Computed values

Crystal & Symmetry & System & Functional & Remark & Result & experiment \\
\hline
Pd5Zn6 & C2/m & - & DFT-r2SCAN & - & lattice constant a 7.225 Å; lattice constant b 12.88 Å; lattice constant c 4.317 Å & - \\
L21 MnCo₂Ge & - & - & DFT-PBEsol & - & density of states within about 0.4 eV of the Fermi level 0.402 states/eV per atom; spin polarisation near the Fermi level 64.71 %; largest spin moment on one atom 2.982 μB & ordered moment = 3.25 μB (for Mn, XMCD) \\
Ir2In5 & C2/c & (001) surface, 7.6 Å film & DFT-r2SCAN & - & mean distance to the nearest neighbour 2.732 Å; distance between the film's outermost nuclei 6.599 Å; shortest distance between two atoms 2.707 Å & - \\
Y₄ZnN₃ & P6₃/mmc & neutral Zn vacancy, 48-atom cell, from the pure elements & DFT-PBEsol & - & formation energy 0.86 eV & - \\
VTaO4 & I-4m2 & neutral O vacancy (next to 1 Ta and 2 V), 30-atom cell, from the pure elements & r²SCAN+D3(BJ) & doubtful: it includes the strain energy of another functional's geometry & formation energy 5.49 eV & - \\
Mg4La2NdAg4 & Immm & - & DFT-PBEsol & - & mean distance from Nd to its 13 nearest neighbours 3.559 Å & - \\
LiZnCl₃ & Cmc2₁ & Cu atom occupying a Zn lattice site, 1 in 6 & BEEF-vdW & - & net spin moment of the cell 1 μB; largest spin moment on one atom 0.506 μB & - \\
Rh₄Ni₃Ge & I4/mmm & (100) surface, 7.6 Å film & vdW-DF-C09 & - & density of states within about 0.2 eV of the Fermi level 1.635 states/eV per atom; spin polarisation near the Fermi level -14.93 %; largest spin moment on one atom 0.425 μB & - \\
Mg₂CoBr₆ & P3̄1m & 2D form, 1 layer & DFT-HSE06 & - & magnetic moment 0.33 μB per atom & - \\
Ga₇P₅As₂ & Imm2 & - & DFT-r2SCAN & - & lattice constant a 3.897 Å; lattice constant b 27.30 Å; lattice constant c 5.509 Å & - \\
RuOs₃Te₄Se₄ & C2/m & - & TPSS & doubtful: it includes the strain energy of another functional's geometry & energy of mixing from OsTeSe and RuTeSe in the P2/m structure -0.826 meV/atom & - \\
CaZnAsCl & - & 2D form & DFT-r2SCAN & - & ionization energy 5.05 eV & - \\
TiPt7 & I4/mmm & - & DFT-r2SCAN & - & volume 15.2 Å³ per atom & - \\
In2NAs & P1 & neutral F interstitial, 24-atom cell, from the pure elements & r²SCAN+D4 & - & formation energy -2.74 eV & - \\
Sc₃Zn₄Al₂ & C2/m & (110) surface, 7.7 Å film & DFT-r2SCAN & - & density of states within about 0.2 eV of the Fermi level 0.750 states/eV per atom & - \\
Zr₃Ru₃Ge₂Si & P6̄2m & - & MVS & - & density of states within about 0.4 eV of the Fermi level 0.450 states/eV per atom & - \\